| formula | space group | system | theory | atomic volume [Å³/atom] | measured |
|---|---|---|---|---|---|
| Ho3Te2 | Pnma | - | r2SCAN | 27.8 | - |
| Rh2Sn3 | No. 194 | - | r2SCAN | 20.4 | - |
| Hf8C4N | No. 166 | - | r2SCAN | 15.0 | - |
| FeB12S11O54 | No. 1 | - | r2SCAN+rVV10 | 10.5 | - |
| Cd4Zn11TiSe16 | No. 121 | - | r2SCAN | 24.4 | - |
| Gd8Lu7YO24 | P-1 | - | r2SCAN | 13.8 | - |
| ZrFe3 | No. 156 | - | r2SCAN | 14.3 | - |
| Nd4NiGa18 | I4/mmm | - | r2SCAN | 19.1 | - |
| BaSr2(AsO4)2 | No. 166 | - | r2SCAN | 14.4 | - |
| MgTaN2 | No. 141 | - | r2SCAN | 10.2 | - |
| MgCo | No. 227 | - | r2SCAN | 15.2 | volume = 15.57 Å³/atom (diffraction) |
| PbCrO(BO3) | No. 62 | - | r2SCAN+rVV10 | 11.9 | volume = 12.00 Å³/atom (diffraction) |
| CaCu4Al8 | No. 139 | - | r2SCAN | 15.1 | - |
| Y3GaN | No. 221 | - | r2SCAN | 21.2 | - |
| ordered HgSiSb1.5P0.5 | No. 5 | - | r2SCAN+rVV10 | 27.3 | - |
| V2Cr2C3 | No. 63 | - | r2SCAN | 9.4 | - |
| ErNbN2 | No. 194 | - | r2SCAN | 11.9 | - |
| Tb3GaO6 | No. 36 | - | HSE06 | 13.4 | volume = 13.64 Å³/atom (diffraction) |
| As4Se2S3 | C2/c | - | r2SCAN+D4 | 25.9 | - |
| Y7MgZr8N16 | No. 2 | - | r2SCAN | 13.0 | - |
| ScHfN2 | C2/m | - | r2SCAN | 11.4 | - |
| MgZn4Te5 | I-4m2 | - | r2SCAN+rVV10 | 29.1 | - |
| SmNi2P2 | No. 139 | - | r2SCAN | 14.4 | - |
| Ti6Al2C | Fm-3m | no spin | r2SCAN | 15.5 | - |
| ordered CuGaTe0.5Se1.5 | No. 5 | - | r2SCAN+rVV10 | 22.8 | - |
| alpha-germanium monoselenide | No. 62 | - | vdW-DF-cx | 22.4 | volume = 22.57 Å³/atom (diffraction) |
| HgGaSbTe | No. 160 | - | r2SCAN | 31.9 | - |
| Ag2CdSiTe3Se | No. 8 | - | r2SCAN+rVV10 | 29.4 | - |
| thortveitite-type scandium pyrogermanate | No. 12 | - | r2SCAN+rVV10 | 12.4 | - |
| ilmenite-type sodium bismuthate(V) | - | - | HSE06 | 14.4 | volume = 14.31 Å³/atom (diffraction) |
| Ba3O | No. 67 | - | r2SCAN+rVV10 | 54.1 | - |
| C14 TbOs2 | - | - | r2SCAN | 17.9 | - |